First-principles data

| Compound | Space group | Case | Method | Remark | Result | measured |
|---|---|---|---|---|---|---|
| W₃Mo₃RuIr | R3, No. 146 | - | DFT (PBEsol) | - | density of states within about 0.4 eV of the Fermi level 1.002 states/eV per atom | - |
| HfTaFe₂Ga₁₀ | I4/mmm, No. 139 | - | AM05 | doubtful: it includes the strain energy of another functional's geometry | formation energy -0.28 eV per atom | - |
| Ti₃Te | Pm3̄m, No. 221 | (111) facet, 7.1 Å thick | DFT-LDA | - | work function 3.66 eV | - |
| Cd₄HgSeTe₄ | Imm2, No. 44 | - | DFT (PBEsol) | - | volume 33.0 Å³ per atom | - |
| Mn₅Al | Cmmm, No. 65 | (100) facet, 3.9 Å thick | r2SCAN meta-GGA | - | magnetic moment 2.76 μB per atom | - |
| wolframite-type scandium tantalate | P2/c, No. 13 | Lu(Sc) center, 1 out of 4 | HSE06 hybrid DFT | - | substitution energy 0.06 eV | - |
| InGa₂Al₃As₆ | Pmm2, No. 25 | Cd(In) center, 1 out of 4 | r2SCAN meta-GGA | - | lattice constant a 4.038 Å; lattice constant b 12.20 Å; lattice constant c 5.764 Å; mean distance from the doped site to its 4 nearest neighbours 2.599 Å; change in volume per atom -0.136 % | - |
| Na₂HfI₆ | - | 2D form | r2SCAN meta-GGA | - | ionization energy 6.85 eV | - |
| GaSnTe | R3̄m, No. 166 | 2D form, N = 2 layers | r2SCAN+D3(BJ) | - | density of states within about 0.2 eV of the Fermi level 0.049 states/eV per atom | - |
| Yb₂Ni₄SnPb | P4/mmm, No. 123 | - | PET-OMat-S (machine-learned potential) | - | shear modulus (Hill average) 27.84 GPa; Young's modulus (Hill average) 75.82 GPa; highest zone-centre vibration of the computed cell 155.0 cm⁻¹; Poisson's ratio (Hill average) 0.362; longitudinal speed of sound in a polycrystal 3.446 km/s; transverse speed of sound in a polycrystal 1.603 km/s | - |
| Li3H3N2 | Pm | neutral N interstitial, 32-atom cell | HSE06 hybrid DFT | - | computed widest gap near the Fermi level 2.494 eV; computed gap between filled and empty levels 2.494 eV; net spin moment of the cell 1 μB; largest spin moment on one atom 0.373 μB | - |
| CdGeTeO₆ | P312, No. 149 | - | HISS | - | computed band gap 4.78 eV | - |
| La₂Cu₂O₅ | Pbam, No. 55 | (010) facet, 10.4 Å thick | r2SCAN meta-GGA | - | density of states within about 0.2 eV of the Fermi level 0.300 states/eV per atom | - |
| Ca6Mg2N | Fm-3m | (111) surface, 17.7 Å film | PET-OMat-S (machine-learned potential) | - | surface energy 0.39 J/m² | - |
| HfPdAgAl | F-43m | - | optB86b-vdW | doubtful: it includes the strain energy of another functional's geometry | formation energy -0.48 eV per atom | - |
| WIr₅Al₄ | P4/mmm, No. 123 | (110) facet, 6.2 Å thick | DFT (PBEsol) | - | density of states within about 0.2 eV of the Fermi level 0.646 states/eV per atom | - |
| Zr4Se3S | C2 | - | SevenNet-0+D3(BJ) (machine-learned potential) | - | volume 19.2 Å³ per atom | - |
| Heusler TaCo₂Al | - | (110) facet, 8.3 Å thick | DFT-LDA | - | magnetic moment 0.00 μB per atom | - |
| Co₄PdAl₅ | P4/mmm, No. 123 | - | HISS | - | density of states within about 0.2 eV of the Fermi level 0.106 states/eV per atom | - |
| 4H-zinc sulfide | - | Co(Zn) center (site 2 of 2), 1 out of 16 | r2SCAN meta-GGA | - | lattice constant a 3.804 Å; lattice constant c 12.46 Å; mean distance from the doped site to its 4 nearest neighbours 2.304 Å; change in volume per atom -0.317 % | - |
| Mn3N2 | R-3c | (0001) surface, 6.8 Å film | PBEsol+DMFT | - | computed band gap 0.00 eV | - |
| La₆AuAg₂ | P3̄m1, No. 164 | - | PET-OMAD-S (machine-learned potential) | - | volume 28.6 Å³ per atom | - |
| HNiOCl | R3m, No. 160 | (010) facet, 4.9 Å thick | DFT (PBEsol) | - | magnetic moment 0.50 μB per atom | - |
| LaNiGe3 | I4mm | Sb substituting for Ge (5-fold site), 1 in 15 | r2SCAN+SOC | doubtful: it includes the strain energy of another functional's geometry | substitution energy 0.55 eV | - |
| Ge₇S₃Se₂Te₂ | P1, No. 1 | I(Te) center (site 2 of 2), 1 out of 4 | HSE06 hybrid DFT | doubtful: it includes the strain energy of another functional's geometry | substitution energy 1.12 eV | - |
| Pt₃Cu₂ | P3̄m1, No. 164 | - | DFT (PBEsol) | - | volume 13.8 Å³ per atom | - |
| Ca₂NiN₂ | I4/mmm, No. 139 | - | r2SCAN meta-GGA | - | lattice constant a 3.558 Å; lattice constant c 12.07 Å | a = 3.572, c = 12.194 Å (powder XRD) |
| CaCd2 | P63/mmc | - | r2SCAN meta-GGA | - | lattice constant a 6.048 Å; lattice constant c 9.447 Å; density 5.880 g/cm³; mean distance to the nearest neighbour 3.099 Å; shortest distance between two atoms 2.950 Å | a = 5.98, c = 9.64 Å (MgZn2 type (C14)) |
| CdZn₃STe₃ | Pm, No. 6 | V(S)⁰ center (next to 2 Cd and 2 Zn), 32-atom supercell, elemental reference states | r2SCAN meta-GGA | - | formation energy 3.48 eV | - |
| La₂H₅ | I4₁/amd, No. 141 | (110) facet, 9.7 Å thick | HSE06 hybrid DFT | - | computed band gap 0.00 eV | - |
| Hf₂Mo₃Si₄ | P2₁/c, No. 14 | (100) facet, 12.5 Å thick | vdW-DF3-opt2 | - | work function 4.76 eV | - |
| InGaAl₆P₄As₄ | Imm2, No. 44 | - | PET-OMat-S+D3(BJ) (machine-learned potential) | - | longitudinal speed of sound in a polycrystal 5.971 km/s; transverse speed of sound in a polycrystal 3.319 km/s; elastic Debye temperature 392.3 K | - |